Calculated properties

crystal; space group; system; expt.; functional; remark; result
La2Pd5Ge2; P4/mmm; neutral Pd-on-La antisite (12-fold site), 36-atom cell; -; r2SCAN+SOC; -; density of states within about 0.4 eV of the Fermi level 0.501 states/eV per atom
SrPt3P; C2/m; neutral platinum self-interstitial (Pt_i), supercell size: 30 atoms; -; WC; -; density of states within about 0.4 eV of the Fermi level 0.310 states/eV per atom
WAl3; Pmm2; -; -; rev-vdW-DF2; -; density of states within about 0.4 eV of the Fermi level 0.337 states/eV per atom
NbVC; P3m1; neutral vacant niobium site (Va_Nb) (site 1 of 3), supercell size: 36 atoms; -; DFT (LDA); -; density of states within about 0.4 eV of the Fermi level 0.691 states/eV per atom
Ti3Fe; Cmcm; -; -; DFT-PBEsol; -; density of states within about 0.4 eV of the Fermi level 1.310 states/eV per atom
LiAg3Ru2O6; C2/m; aluminum atom occupying a ruthenium lattice site (Al_Ru), 1/6 substitution; -; DFT (r2SCAN); doubtful: two programs disagree under PBEsol; "density of states within about 0.4 eV of the Fermi level 0.188 states/eV per atom; net spin moment of the cell 11 μB; largest spin moment on one atom 1.426 μB"
tetragonal spinel CuRh2O4; -; -; ordered moment 0.56 μB (for Cu, reduced by quantum fluctuations, at 4 K, by neutron diffraction, on a powder); DFT (LDA); -; "density of states within about 0.4 eV of the Fermi level 0.930 states/eV per atom; largest spin moment on one atom 0.000 μB"
Nb12Al3Sn; Pmmm; neutral vacant niobium site (Va_Nb) (site 3 of 5), supercell size: 32 atoms; -; r2SCAN+SOC; -; density of states within about 0.4 eV of the Fermi level 1.055 states/eV per atom
Fe6PtPdNi4; P4mm; -; -; WC; -; "density of states within about 0.4 eV of the Fermi level 0.812 states/eV per atom; spin polarisation near the Fermi level -40.94 %; largest spin moment on one atom 2.723 μB"
Zr2CuAs4; P-4m2; neutral vacant arsenic site (Va_As) (site 2 of 3), supercell size: 28 atoms; -; DFT-PBEsol; -; density of states within about 0.4 eV of the Fermi level 0.275 states/eV per atom
L12 Ni3Sn; Pm-3m; Re substituting for Sn, 1 in 8; -; r2SCAN+SOC; -; density of states within about 0.4 eV of the Fermi level 0.661 states/eV per atom
TiCu2Al3; Pm; neutral vacant copper site (Va_Cu) (9-fold site), supercell size: 24 atoms; -; MS-B86bl; -; density of states within about 0.4 eV of the Fermi level 0.445 states/eV per atom
Ra2CuPoO6; Fm-3m; neutral polonium on the copper site (Po_Cu), supercell size: 40 atoms; -; mBEEF; -; density of states within about 0.4 eV of the Fermi level 0.157 states/eV per atom
TaCo; Cmcm; -; -; hybrid DFT (HSE06); -; density of states within about 0.4 eV of the Fermi level 0.646 states/eV per atom
CrWN2; Cm; vanadium atom occupying a chromium lattice site, 1/8 substitution; -; DFT (r2SCAN); -; "density of states within about 0.4 eV of the Fermi level 0.345 states/eV per atom; spin polarisation near the Fermi level -3.21 %; net spin moment of the cell 1.702 μB; largest spin moment on one atom 3.006 μB"
CaIn2SnTe4; P2/m; neutral Ca interstitial, 32-atom cell; -; DFT (r2SCAN); -; density of states within about 0.4 eV of the Fermi level 0.345 states/eV per atom
ordered YGa0.75Al0.25; Pmm2; -; -; DFT (LDA); -; density of states within about 0.4 eV of the Fermi level 0.876 states/eV per atom
MgY6Ru5; Immm; -; -; mBEEF; -; density of states within about 0.4 eV of the Fermi level 0.574 states/eV per atom
Ni13Cu3; Amm2; -; -; BEEF-vdW; -; "density of states within about 0.4 eV of the Fermi level 1.375 states/eV per atom; spin polarisation near the Fermi level -59.41 %; largest spin moment on one atom 0.582 μB"
CV2; P-3m1; bromine atom occupying a carbon lattice site (Br_C), 1/9 substitution; -; MS0; -; density of states within about 0.4 eV of the Fermi level 0.612 states/eV per atom
NiAs-type NiPo; -; -; -; hybrid DFT (HSE06); -; density of states within about 0.4 eV of the Fermi level 0.431 states/eV per atom
Sc6In2N; Fm-3m; -; -; optPBE-vdW; -; density of states within about 0.4 eV of the Fermi level 0.925 states/eV per atom
K2TiSnO6; P4mm; In substituting for Sn, 1 in 4; -; DFT (r2SCAN); doubtful; "density of states within about 0.4 eV of the Fermi level 0.357 states/eV per atom; net spin moment of the cell 9 μB; largest spin moment on one atom 0.577 μB"
HfPt4Se9Te; P3m1; neutral vacant platinum site (Va_Pt) (site 4 of 4), supercell size: 45 atoms; -; HSE06+D3(BJ); -; density of states within about 0.4 eV of the Fermi level 0.230 states/eV per atom